First-principles data

Compound, Symmetry, Case, Method, Atomic volume [Å³ per atom], experiment
rhombohedral Hg3MgS4, R3m, -, MACE-MPA-0+D3(BJ) (machine-learned potential), 25.1, -
tetragonal Ni8Pd2CoMn, I4mm, -, r2SCAN, 11.6, -
orthorhombic ScSiSe3, Cmc2_1, -, rev-vdW-DF2, 23.1, -
Cd3Zn5Se4Te4, R3m, -2.25% uniaxial strain along [0001], r2SCAN, 27.7, -
cadmium dolomite (CdMgC2O6), -, [11-20] axis strained uniaxially by -3%, MACE-MPA-0 (machine-learned potential), 10.6, unstrained CdMgC2O6 (R-3): volume 10.30 Å³/atom (diffraction)
CdSnSTe, R3m, -, PBEsol, 25.1, -
tetragonal Al4CoGd2Si2, I4/mmm, -, PBEsol, 17.8, -
orthorhombic Sc3LaO6, Imm2, "biaxial ε∥ = -1%, (010) plane", SevenNet-0+D3(BJ) (machine-learned potential), 12.4, -
monoclinic PtMo2NbTe8, P2/m, -, r²SCAN+rVV10, 26.9, -
tetragonal In5AsSb4, I-4, -, SevenNet-0+D3(BJ) (machine-learned potential), 33.6, -
PbSiO3, Amm2, -, r2SCAN, 12.7, PbSiO3 (P2/c): volume 14.79 Å³/atom (diffraction)
monoclinic Ga4TeSe3, Pm, -, SevenNet-0+D3(BJ) (machine-learned potential), 25.9, -